First-principles data

Q: What does rev-vdW-DF2 give for zirconium tetrabromide (space group P2/c)?
A: The volume per atom is 32.4 Å^3/atom.

Q: What does DFT-LDA give for NiSi (space group Pmmn) (+1.2% biaxial strain in the (010) plane) (remark: without LO-TO splitting)?
A: The highest optical phonon frequency at Γ is 413 cm^-1.
Experiment gives NiSi (Pnma) a highest zone-centre phonon of 398 cm⁻¹ (film, Raman scattering at room temperature).

Q: What does GGA-PBE give for VF2Cl (space group P4/mmm) (+0.5% biaxial strain in the (110) plane)?
A: The volume per atom is 18.2 Å^3/atom.

Task: estimate the GGA-PBEsol result for YScAl$_2$N$_4$ (space group P2/m).
Answer: volume per atom 10.5 Å^3/atom

Q: What does PBE0 give for AlSc$_2$N$_3$ (space group I4/mmm)?
A: The computed band gap E$_g$ is 2.08 eV.

Task: estimate the GGA-PBEsol result for Pb$_2$GaNbO$_6$ (space group Amm2) (remark: doubtful).
Answer: average electron effective mass 2.64 m0

Task: estimate the GGA-PBE result for IrNi$_3$Si$_4$ (space group Pm) (-1% biaxial strain in the (100) plane).
Answer: d$_{max}$ from Ir to its first coordination shell 2.775 Å and lattice strain perpendicular to the (100) planes 1.031 %

Task: estimate the MACE-MPA-0 (machine-learned potential) result for CoAg (space group P2/m).
Answer: lowest optical phonon frequency at Γ (imaginary shown as negative) -59.52 cm^-1

Q: What does rVV10 give for SnGe$_4$SeTe$_4$ (space group R3m) (+2.4% biaxial strain in the (0001) plane, other dimensions held) (remark: doubtful)?
A: The average electron effective mass is 0.26 m0.

Q: What does PBE0@PBE give for cubic K2SnCl6 (space group Fm-3m) (+2% uniaxial strain along [111])?
A: The computed min. direct gap is 4.551 eV.

Task: estimate the rev-vdW-DF2 result for Ba$_2$ZrTiO$_6$ (space group Fm$\bar{3}$m).
Answer: average electron effective mass 0.58 m0

Task: estimate the GGA-PBE result for LaCrO3 (space group Pm-3m) (remark: not the ground state).
Answer: volume per atom 11.8 Å^3/atom
In the lab, it shows a volume of 11.86 Å³/atom (diffraction).

Task: estimate the AM05 result for MnCo3Ni (space group R3m) (at 4 GPa).
Answer: average DOS within approximately ±0.2 eV of the Fermi level 1.372 states/eV per atom, electron spin polarization in an energy window around E$_F$ -18.92 % and maximum local spin moment 1.504 Bohr magnetons

Q: What does GGA-PBE give for ordered Cd$_{0.5}$Hg$_{0.5}$Te (space group R3m)?
A: The formation enthalpy is -0.31 eV per atom.

Q: What does GGA-PBE give for PbZrO$_2$Se (space group P4/mmm)?
A: The a is 4.171 Å, the c is 5.525 Å, the density is 7.073 g/cm3, the average nearest-neighbor distance is 2.394 Å, the shortest O–X distance (X in the first shell) is 2.085 Å and the d$_{max}$ from O to its first coordination shell is 2.085 Å.

Q: What does GGA-PBEsol give for MnFe3 (space group P4/mmm)?
A: The average DOS within approximately ±0.2 eV of the Fermi level is 1.033 states/eV per atom, the Fermi-surface average of v$_F$ is 2.451 10⁵ m/s, the electron spin polarization in an energy window around E$_F$ is 43.34 %, the maximum local spin moment is 2.255 Bohr magnetons, the polarization-averaged intraband plasma energy is 5.208 eV and the ħω_p,ab is 5.274 eV.

Task: estimate the SevenNet-0 (machine-learned potential) result for Ga$_2$AlP$_3$ (space group Imm2).
Answer: volume per atom 20.9 Å^3/atom

Q: What does GGA-PBEsol give for KLiTa2O6 (space group R3) (+1.5% biaxial strain in the (0001) plane, other dimensions held) (remark: without LO-TO splitting)?
A: The highest optical phonon frequency at Γ is 930 cm^-1.

Q: What does optB88-vdW give for Au$_2$Ag$_3$In$_5$Bi$_2$ (space group Cm) (remark: doubtful: it includes the strain energy of another functional's geometry)?
A: The formation enthalpy is 0.06 eV per atom.

Task: estimate the GGA-PBE result for W2MoO9 (space group Cmmm) (+3.6% biaxial strain in the (001) plane, other dimensions held) (remark: doubtful: the gap is so narrow that the bands may be inverted).
Answer: harmonic average of the effective mass of holes over crystal directions 2.004 m0

Q: What does DFT-LDA give for GaAsP$_2$Te$_6$ (space group R3)?
A: The formation enthalpy is 0.09 eV per atom.

Q: What does DFT-LDA give for Sr$_2$ZrHfO$_6$ (space group P4/mcc) (remark: doubtful)?
A: The harmonic average of the effective mass of holes over crystal directions is 2.442 m0.

Q: What does r²SCAN give for ordered In$_{0.5}$Ga$_{0.5}$As (space group Pmm2)?
A: The energy relative to the Pmn21 ordering is 7.617 meV per atom.

Task: estimate the DFT-LDA result for Ca$_2$TaO$_4$ (space group Cmce) (on the lattice of Ca2RuO4).
Answer: average DOS within approximately ±0.4 eV of the Fermi level 0.300 states/eV per atom

Task: estimate the GGA-PBE result for a 2D sheet of indium monotelluride.
Answer: average in-plane Young's modulus of the sheet 39.90 N/m

Q: What does GGA-PBE give for VIr$_3$B$_4$ (space group P6$_3$/m)?
A: The formation enthalpy is -0.28 eV per atom.

Task: estimate the RPBE result for sodium hexafluoroantimonate (space group Fm$\bar{3}$m) (+0.8% uniaxial strain along [110]) (remark: doubtful).
Answer: harmonic average of the effective mass of holes over crystal directions 5.278 m0

Q: What does r²SCAN give for Sr2HfSnO6 (space group I4/m) (+2% uniaxial strain along [110])?
A: The computed min. direct gap is 4.843 eV.

Task: estimate the GGA-PBE result for K$_3$MoI$_6$ (space group Fm$\bar{3}$m).
Answer: volume per atom 46.4 Å^3/atom

Q: What does PBE+D3(BJ) give for zinc metastannate (space group R3c) (+3% biaxial strain in the (0001) plane, other dimensions held)?
A: The harmonic average of the effective mass of holes over crystal directions is 3.556 m0, the strain energy per atom is 26.50 meV per atom and the average of the two in-plane principal stresses (tension taken as positive) is 11.21 GPa.

Task: estimate the PET-OMat-S (machine-learned potential) result for GaAl$_2$N$_2$As (space group P3m1).
Answer: lowest optical phonon frequency at Γ (imaginary shown as negative) 111.0 cm^-1

Task: estimate the PET-MAD-S 1.6 (machine-learned potential) result for Ba$_3$SrTa$_2$O$_9$ (space group P$\bar{3}$m1) (-0.8% biaxial strain in the (11-20) plane).
Answer: volume per atom 15.3 Å^3/atom
Experimentally, unstrained Ba3SrTa2O9 (P63/mmc) has a volume of 16.34 Å³/atom (diffraction).